When a sheet of Sb2SeTe2 [P-1] (1 layer) is calculated with rVV10, the ionisation energy is 5.31 eV.

We ran DFT-HSE06 on the (100) facet of potassium carbodiimide [C2/m] (film thickness 10.9 Å) and found that its ionisation energy is 3.89 eV.

When the (010) facet of imiterite (Ag<sub>2</sub>HgS<sub>2</sub>) [P2<sub>1</sub>/c] (film thickness 11.8 Å) is calculated with DFT-r2SCAN, the ionisation energy is 5.57 eV.

We ran DFT-PBEsol on the (110) facet of Tl<sub>2</sub>ReCl<sub>2</sub>Br<sub>4</sub> [C2/m] (film thickness 5.7 Å) (remark: not the ground state) and found that its ionisation energy is 5.49 eV.

When the SnHgCs2Te4(100) surface [I-42m] (film thickness 4.5 Å) is calculated with r2SCAN+D3(BJ), the ionisation energy is 5.25 eV.

When the (11-20) facet of Cd<sub>3</sub>S<sub>2</sub>Te [P3m1] (film thickness 6.4 Å) is calculated with DFT-r2SCAN, the ionisation energy is 5.85 eV.

We ran DFT-HSE06 on the (110) facet of Al<sub>2</sub>NP [Pmc2<sub>1</sub>] (film thickness 6.0 Å) and found that its ionisation energy is 6.07 eV.

When the (110) surface of AgP3O8 [C2/m] (8.2 Å film) is calculated with DFT-PBEsol, the ionisation energy is 6.29 eV.

We ran DFT-HSE06 on the (010) facet of lead hafnium oxide [P2<sub>1</sub>/m] (film thickness 10.3 Å) and found that its ionisation energy is 5.67 eV.

We ran DFT-HSE06 on the (010) surface of wolframite-type MgMoO4 [P2/c] (11.4 Å film) and found that its ionisation energy is 7.93 eV.

When a neutral sulfur vacancy (site 1 of 3) in a sheet of Hf<sub>2</sub>PtS<sub>3</sub>Se<sub>3</sub> (periodic cell with 27 atoms) is calculated with DFT-PBEsol, the ionisation energy is 5.61 eV.

When a two-dimensional structure of MgS<sub>2</sub>C<sub>2</sub>O<sub>6</sub>F<sub>6</sub> [R-3] (1L) is calculated with LAK, the ionisation energy is 8.54 eV.

When the (100) facet of BaCuSeF [P4/nmm] (film thickness 8.3 Å) is calculated with DFT-HSE06, the ionisation energy is 4.15 eV. Experiment gives BaCuSeF (P4/nmm) an ionisation energy of 5.17 eV (film, XPS/UPS).

When the (100) facet of Pb<sub>3</sub>CdS<sub>4</sub> [Imm2] (film thickness 8.1 Å) is calculated with DFT-r2SCAN, the ionisation energy is 5.02 eV.

When the (11-20) facet of LiBaBi [P6<sub>3</sub>/mmc] (film thickness 5.0 Å) is calculated with vdW-DF-cx, the ionisation energy is 2.41 eV.

We ran DFT (LDA) on the (10-11) facet of trigonal dilithium hexafluorozirconate (film thickness 9.5 Å) and found that its ionisation energy is 9.85 eV.

We ran v2-sregTM on the (110) facet of silver aluminium telluride [Pmn2<sub>1</sub>] (film thickness 7.9 Å) and found that its ionisation energy is 5.65 eV.

When the (11-20) facet of Ba<sub>2</sub>AuO<sub>2</sub>Br [R-3m] (film thickness 8.6 Å) is calculated with r2SCAN+D4, the ionisation energy is 3.58 eV.

When the (11-20) facet of copper indium disulfide [R3m] (film thickness 3.9 Å) is calculated with N12-SX, the ionisation energy is 5.90 eV. As measured, CuInS2 (I-42d) has an ionisation energy of 5.05 eV.

When the (001) facet of Fr<sub>2</sub>SnI<sub>4</sub> [I4/mmm] (film thickness 9.6 Å) is calculated with TASK, the ionisation energy is 4.17 eV.

When a two-dimensional structure of rhodium tribromide [C2/m] (4 layers thick) is calculated with r2SCAN+D3(BJ), the ionisation energy is 6.31 eV.

When the (010) facet of Pb<sub>4</sub>SnS<sub>5</sub> [C2/m] (film thickness 4.1 Å) is calculated with DFT-PBEsol, the ionisation energy is 4.77 eV.

When the (010) facet of RbGeF<sub>2</sub>Cl [P2<sub>1</sub>/m] (film thickness 18.0 Å) is calculated with PBEsol+D3(BJ), the ionisation energy is 5.93 eV.

When the (010) facet of Sr<sub>2</sub>LuNbO<sub>6</sub> double perovskite (film thickness 11.6 Å) is calculated with HISS, the ionisation energy is 7.06 eV.

When a two-dimensional structure of antimony(III) sulfide is calculated with SOGGA, the ionisation energy is 4.93 eV.

We ran DFT-r2SCAN on the (010) surface of Ga2AlP2Sb [Cm] (6.0 Å film) and found that its ionisation energy is 5.42 eV.

When the (010) facet of scandium sesquitelluride [P2<sub>1</sub>/m] (film thickness 8.1 Å) is calculated with DFT-HSE06, the ionisation energy is 5.94 eV.

When the (001) facet of scheelite lithium yttrium fluoride (film thickness 5.3 Å) is calculated with MGGAC, the ionisation energy is 9.46 eV.

When a two-dimensional structure of CaSb<sub>2</sub>F<sub>12</sub> [C2] (2 layers thick) is calculated with HSE06+D3(BJ), the ionisation energy is 12.45 eV.

We ran DFT-r2SCAN on the (010) facet of Ba<sub>2</sub>CN<sub>2</sub>I<sub>2</sub> [C2/m] (film thickness 11.9 Å) (remark: doubtful: the cells may differ in a second way, such as a distortion that only some of them made, so their differences needn't come from the stated change) and found that its ionisation energy is 4.98 eV.

When the (001) surface of CsTeSe3 [P21/c] (19.6 Å film) is calculated with DFT-PBEsol, the ionisation energy is 3.62 eV.

When the (10-10) surface of Ba2MgF6 [P-3m1] (9.9 Å film) is calculated with optB88-vdW, the ionisation energy is 6.02 eV.